First-principles data

| formula | symmetry | system | expt. | method | remark | result |
|---|---|---|---|---|---|---|
| D019 Co3Pt | P6_3/mmc | - | - | r2SCAN, from the Fermi surface | - | average Drude plasma frequency 5.69 eV |
| monoclinic strontium zinc tungstate (Sr2ZnWO6) | P2_1/c | - | - | r2SCAN+rVV10 | - | mass density 6.99 g cm⁻³; energy relative to the most stable decomposition products -19 meV atom⁻¹; cohesive energy Ec 5.88 eV atom⁻¹ |
| MgPd2Ag | I4/mmm | (116) surface | - | DFT-r2SCAN | - | work function 4.30 eV |
| Ti4ON4 | I4/m | (110) surface | - | r2SCAN+rVV10 | - | surface energy 1.95 J/m^2 |
| monoclinic KGW | - | - | - | r2SCAN+U | the magnetic order is undecided | largest atomic magnetic moment 6.87 Bohr magnetons; Js 0.00 T; energy of the lowest non-ferromagnetic order relative to the ferromagnetic state 0.0 meV per magnetic atom |
| monoclinic manganese phosphorus triselenide (MnPSe3) | C2/m | - | MnPSe3 (R-3): band gap = 2.5 eV | r2SCAN+rVV10 | - | calculated VBM–CBM gap 1.45 eV |
| Na3Ba3Au2 | P-62m | - | - | DFT-r2SCAN | - | K0 18 GPa |
| RbGdW2O8 | C2/c | - | - | r2SCAN+U | - | formation energy from the elements -2.70 eV atom⁻¹ |
| tetragonal CaP2Rh2(001) surface | I4/mmm | - | - | DFT-r2SCAN | - | surface energy 0.99 J/m^2 |
| orthorhombic Ba2CuPt | Amm2 | - | - | r2SCAN+rVV10 | - | modulus of rigidity 16 GPa; tensile modulus 41 GPa |
| trigonal Ca2N2Ti | P-3m1 | - | - | r2SCAN+rVV10 | - | modulus of rigidity 30 GPa; tensile modulus 81 GPa |
| CrRh3 | Pm-3m | - | - | DFT-r2SCAN | - | K0 241 GPa |
| hexagonal AuN4Ti5 | P6_3/mmc | - | - | DFT-r2SCAN | - | mass density 7.42 g cm⁻³; energy relative to the most stable decomposition products 28 meV atom⁻¹; cohesive energy Ec 6.25 eV atom⁻¹; electronic DOS g(EF) 0.65 per eV per atom |
| monoclinic Na2S3Zr | C2/m | - | - | DFT-r2SCAN | - | electron polaron level depth (E_CBM − ε_pol) 0.76 eV; stabilization energy due to electron self-trapping 0.17 eV; electron self-trapping energy at a metal or metalloid site 0.17 eV |
| Sr2Ni2Cu15 | R-3m | - | - | DFT-r2SCAN | - | formation energy from the elements 0.00 eV atom⁻¹ |
| rhombohedral Au7CaSr12(11-20) surface | R-3 | - | - | the study of adsorption in HSE06 (starting from r2SCAN's structures) | - | HSE06 adsorption energy of H -0.336 eV |
| NaCaYCdF8 | I-4m2 | - | - | DFT-r2SCAN | - | mass density 4.38 g cm⁻³; energy relative to the most stable decomposition products 16 meV atom⁻¹; cohesive energy Ec 4.96 eV atom⁻¹ |
| Mn3WO6 | R-3 | (11-20) surface | - | r2SCAN+U | - | H adsorption energy at an anion site -0.39 eV |
| cubic boron arsenide | F-43m | - | shear modulus = 128 GPa (zinc blende, single crystal, from measured elastic constants), Young's modulus = 388 GPa (cubic, single crystal) | DFT-r2SCAN | - | modulus of rigidity 137 GPa; tensile modulus 310 GPa |
| trigonal In2Mg2Te5 | P-3m1 | - | - | r2SCAN+rVV10 | - | lowest formation energy of an AB + BA antisite defect pair 0.05 eV |
| YBiSe3 | Pnma | - | - | HSE06+D3 | - | cell volume per atom 27.5 Å3/atom |
| Mg2Al2Se3S2 | P-3m1 | - | - | DFT-HSE06 | - | calculated smallest direct gap 2.39 eV; calculated electronic band gap Eg with SOC included 2.25 eV |
| cubic Fe3MgO12Sr4 | Im-3m | - | - | DFT-r2SCAN | - | cell volume per atom 11.3 Å3/atom |
| orthorhombic Ca3Ga9Pd2(012) surface | Immm | - | - | DFT-r2SCAN | - | surface energy 0.99 J/m^2 |
| cubic AlCo2Mn(110) surface | Fm-3m | - | - | DFT-r2SCAN | - | work function 4.73 eV |
| tetragonal CuGdSb2(112) surface | P4/nmm | - | - | DFT-r2SCAN | - | surface energy 0.80 J/m^2 |
| monoclinic SbSc3Se2 | C2/c | - | - | DFT-r2SCAN | - | cell volume per atom 22.1 Å3/atom |
| monoclinic O24SmY15 | C2 | - | - | DFT-r2SCAN | 4f moments left out | total magnetic moment per atom 0.00 μB per atom |
| B2 LuIr | Pm-3m | - | - | DFT-r2SCAN | - | √⟨v_F²⟩ 5.59 10⁵ m/s; unscreened plasma frequency along a 3.91 eV; unscreened plasma frequency along b 3.91 eV; c-axis plasma frequency 3.91 eV |
| tetragonal InLaO(102) surface | P4/nmm | - | - | DFT-r2SCAN | - | surface energy 0.64 J/m^2 |
| CrB-type niobium monoboride | Cmcm | dilute Lu solute | - | DFT-r2SCAN | - | enthalpy of solution of Lu substituting for Nb 0.34 eV; ΔH_sol(Lu on Nb site) at saturation 0.76 eV; ΔV per Lu-for-Nb substitution 4.7 Å3; Lu–vacancy binding energy for Lu on the Nb site -0.02 eV |
| orthorhombic HgIn2Se3 | Pmma | - | - | DD-r2SCANH with spin-orbit coupling | - | calculated VBM–CBM gap 1.29 eV |